HSE06 gives monoclinic CsAuSe3 in #15 a cell volume per atom of 35.0 Å3/atom. Measurements on it find a volume of 31.67 Å³/atom (diffraction).
rVV10 predicts that Cr on the Cu site in orthorhombic copper metasilicate in #51 (substituted fraction x = 1/6) (remark: not the ground state) has an energy of substitution of -1.96 eV.
r2SCAN predicts that P substituting for C (site 6 of 6) in GeSiC3 in Cm (1 in 18) has a mean density of states in a window of roughly ±0.4 eV centred on EF of 0.126 states/eV per atom.
PBEsol gives the (001) facet of tetragonal AgIn4 in #87 (7.3 Å thick film) (remark: doubtful: the cell's symmetry or starting geometry may have kept it from a lower structure) a surface formation energy of 0.38 J m-2.
PBEsol predicts that a neutral B-site vacancy in cubic Sc2Co6B in #225 (36 atoms per supercell) has a mean density of states in a window of roughly ±0.4 eV centred on EF of 1.194 states/eV per atom, a DOS spin polarization near EF of -51.95 %, a net magnetic moment of the simulation cell (spin only) of 20.05 μB and a largest on-site spin moment of 1.288 μB.
r2SCAN gives C on the N site (site 1 of 5) in trigonal Cr2TiW2N5 in #156 (substituted fraction x = 1/20) (remark: doubtful) a mean density of states in a window of roughly ±0.4 eV centred on EF of 0.430 states/eV per atom, a DOS spin polarization near EF of 46.79 %, a net magnetic moment of the simulation cell (spin only) of 8.736 μB and a largest on-site spin moment of 2.346 μB.
optPBE-vdW gives N on the As site in chalcopyrite cadmium silicon arsenide (substituted fraction x = 1/16) a calculated largest energy gap near the Fermi level of 0.362 eV and a calculated electronic gap between occupied and empty levels of 0.362 eV. Experimentally, undoped CdSiAs2 (chalcopyrite, I-42d) has a band gap of 1.55 eV.
r2SCAN+SOC gives GdRu3B2 in P6/mmm a mean density of states in a window of roughly ±0.4 eV centred on EF of 0.623 states/eV per atom, a largest on-site spin moment of 6.853 μB and a maximum magnitude of the site-projected orbital moment of 0.016 μB.